Computed values

formula  space group  case  functional  remark  result  experiment
AuS  P63mc  (10-10) surface, 9.9 Å film  PBEsol  -  mean NN distance 2.365 Å; slab thickness d between the centres of the outermost atoms 8.029 Å; shortest interatomic distance 2.316 Å  -
Ru2HgSi(110) slab  P4/mmm  t_film = 4.1 Å  PBE  doubtful: it includes the strain energy of another functional's geometry  γ_surf 1.55 J/m2  -
CdPd7Si4  P1  closely spaced dopants  r2SCAN  doubtful: the cells may differ in a second way, such as a distortion that only some of them made, so their differences needn't come from the stated change  d_min(Cd–Cd) 2.824 Å  -
Sc2BC2  I4/mmm  neutral carbon vacancy defect, 25-atom host supercell  r2SCAN  -  mean outward displacement of first-shell atoms from the defect site 0.046 Å; largest atomic shift in the host crystal 0.230 Å  -
ZrSeTe  P-6m2  selenium-site arsenic, on 1 of 8 sublattice sites  PBE+D3(BJ)  -  substitutional energy 1.40 eV  -
LiAlSi2O6  C2/c  -  PBE+D3(BJ)  doubtful: it includes the strain energy of another functional's geometry  formation energy from the elements -2.81 eV per atom  formation enthalpy -730.1 kcal/mol (α spodumene, 298 K)
Al4P3Sb(11-20) slab  R3m  t_film = 4.0 Å  PBEsol  -  mean NN distance 2.338 Å; slab thickness d between the centres of the outermost atoms 3.111 Å; shortest interatomic distance 2.291 Å  -
Fe3CoNi2  C2/m  (010) surface, 7.2 Å film  PBEsol  doubtful: it includes the strain energy of another functional's geometry  γ_surf 3.01 J/m2  -
In2AlGaP2As2  Fmm2  Fe substituting for Al, 1 in 4  PBEsol  doubtful: the moment doesn't fit the electron count, so bands are partly filled on this k-mesh  net magnetic moment of the simulation cell (spin only) 3.924 μ_B; max. atomic spin moment m_s 2.762 μ_B  -
SnSi7Ge3C5  Cm  -  RPBE  doubtful: it includes the strain energy of another functional's geometry  formation energy from the elements 0.43 eV per atom  -
GeSi3C3Sn  P3m1  neutral Ge vacancy, under -1.5% of biaxial strain in the (0001) plane (on the ordered crystal's own axes), 32-atom cell  GFN1-xTB (tight binding)  -  mean density of states in a window of roughly ±0.4 eV centred on E_F 0.126 states/eV per atom  -
Hf4TaC5  I4/m  neutral carbon vacancy defect (next to 5 Hf and 1 Ta), 30-atom host supercell  r2SCAN  -  mean density of states in a window of roughly ±0.4 eV centred on E_F 0.170 states/eV per atom  -
PdNiGe2  Pmn21  (100) surface, 5.3 Å film  PBEsol  -  mean density of states in a window of roughly ±0.2 eV centred on E_F 0.446 states/eV per atom  -
CdZn5O6  P3m1  zinc-site copper (site 1 of 5), on 1 of 15 sublattice sites  r2SCAN  -  net magnetic moment of the simulation cell (spin only) 1.04 μ_B; max. atomic spin moment m_s 0.632 μ_B  -
In2NAs  R3m  indium-site tin (3-fold site), on 1 of 14 sublattice sites  MACE-MPA-0 (machine-learned potential)  -  substitutional energy 0.58 eV  -
Ni2SbPS6  P31m  nickel-site copper, 25% Cu substitution  LDA+U  doubtful: the moment doesn't fit the electron count, so bands are partly filled on this k-mesh  net magnetic moment of the simulation cell (spin only) 2.31 μ_B; max. atomic spin moment m_s 0.870 μ_B  -
LuZrPt3Au  Cm  -  PBE  -  V/N 18.7 Å3/atom  -
BaCr2As2  I4/mmm  (101) surface, 11.5 Å film  PBEsol  not the ground state  mean density of states in a window of roughly ±0.2 eV centred on E_F 0.760 states/eV per atom; spin polarization near E_F -6.11 %; max. atomic spin moment m_s 3.103 μ_B  -
CdHgSSe(11-20) slab  P3m1  t_film = 4.3 Å  PBEsol  doubtful: it includes the strain energy of another functional's geometry  γ_surf 0.21 J/m2  -
Mg2Cd2HgS5(11-20) slab  R3m  t_film = 8.2 Å  PBEsol  -  mean NN distance 2.433 Å; slab thickness d between the centres of the outermost atoms 6.730 Å; shortest interatomic distance 2.363 Å  -
Hf2TaNbC4(010) slab  C2/m  t_film = 6.4 Å  PBE  -  γ_surf 3.35 J/m2  -
InN  -  -  HSE06  -  calculated E_gap 0.72 eV  band gap 0.7 eV (wurtzite, 298 K, approximate)
ZrO2  Pca21  (010) surface, 15.3 Å film  LDA  -  electron affinity χ 3.97 eV  ZrO2 (phase not stated): electron affinity 2.4 eV
HfZrO4(010) slab  Pmmn  t_film = 7.1 Å  PBEsol  -  mean NN distance 2.006 Å; slab thickness d between the centres of the outermost atoms 5.671 Å; shortest interatomic distance 1.975 Å  -
Al5AsSbP3  Pm  -  PET-OMAD-S (machine-learned potential)  -  bulk modulus K 71 GPa  -
Co2PtPdNi8  Pm  -  EAM (force field)  -  V/N 11.5 Å3/atom  -
β-InSe  -  2D form, 2 ML  PBE+D3(BJ)  -  ionization potential (IP) 5.66 eV  -
InCl  Cmcm  (001) surface, 6.8 Å film  PBE  -  ionization potential (IP) 5.39 eV  -
Na6AsPS8  P-4  neutral As-on-S antisite (next to 1 P), 32-atom cell  LAK  -  net magnetic moment of the simulation cell (spin only) 1 μ_B; max. atomic spin moment m_s 0.365 μ_B  -
beta-Si3N4  P6_3/m  -  PBE+D3  -  calculated maximum bandgap in the neighbourhood of the Fermi energy 4.173 eV; calculated highest occupied to lowest unoccupied eigenvalue gap 4.173 eV  Si3N4 (amorphous): band gap 5.0 eV (approximate value)
Cd5Hg2SeTe6  Imm2  neutral Cd-on-Hg antisite, 28-atom cell, from the pure elements  PBE  -  defect formation enthalpy ΔH_f -0.61 eV  -
B20 MnGe  -  -  LDA  -  mean density of states in a window of roughly ±0.2 eV centred on E_F 0.999 states/eV per atom; spin polarization near E_F -16.54 %; max. atomic spin moment m_s 1.116 μ_B  ordered moment 1.81 μB (for Mn, in a model of a helix of constant moment, at 1.8 K, by neutron diffraction, on a powder)